According to PBEsol, CoTe (P6$_{3}$/mmc, No. 194) (remark: doubtful) has a ΔE$_{f}$ of -0.11 eV per atom. In experiments on it, the formation enthalpy is -39 kJ/mol, or -0.2 eV/atom (298 K).

According to PBEsol, calcite-type ScBO$_{3}$ (R$\bar{3}$c, No. 167) has a mass density of 3.454 g/cm3, an average nearest-neighbor distance of 1.531 angstrom, a length of lattice vector a of 4.765 angstrom, a lattice parameter c of 15.22 angstrom and an average nearest-neighbor distance at the 6-coordinate Sc site of 2.121 angstrom. In the lab, it shows a density of 3.45 g/cm³ (calcite type) and a = 4.759, c = 15.321 Å.